First-principles data

## EuZn [Pm-3m]
r²SCAN results
E_f: -0.3 eV/atom

## Li3Sr2C6O6N6F [P6_3/m]
r²SCAN results
nearest-neighbour bond length d(C–O): 1.28 Å
nearest-neighbour bond length d(C–N): 1.35 Å
nearest-neighbour bond length d(Li–F): 1.91 Å
nearest-neighbour bond length d(Sr–F): 2.60 Å

## CaNi2Sb2 [C2/m]
HSE06 results
calculated band gap with SOC: 0.00 eV

## Cu2AlBS4 [I-4]
r²SCAN results
linear pressure coefficient of E_g: -11.2 meV/GPa
calculated ∂E_g/∂(ln V): 1.15 eV
calculated direct band gap deformation potential ∂E_g,dir/∂ln V: 1.15 eV
bulk modulus −V(∂P/∂V): 103 GPa

## Y2AuAl2 [C2/m]
r²SCAN results
real part of the dielectric function at 633 nm: -2.3
imaginary part of the dielectric function at 633 nm: 13

## YNbPt2Sn2 [Pmn2_1]
r²SCAN results
electron effective mass along the c axis: 0.54 m_0
electron effective mass m_e* along the a direction: 0.71 m_0
electron effective mass m_e* along the b direction: 2.0 m_0

## MgPt4Zn2Ge [P4/mmm]
r²SCAN results
E_f: -0.6 eV/atom

## Na2NiCrF7 [Imma]
r²SCAN+U results
atomic volume: 12 Å3/atom
measured: volume = 12.37 Å³/atom (diffraction)